Formula & Space group & Theory & Volume per atom [A^3/atom] & observed \\
\hline
RbNiBr3 & Pm-3m & r2SCAN+rVV10 & 26 & RbNiBr3 (P63/mmc): volume = 28.40 Å³/atom (diffraction) \\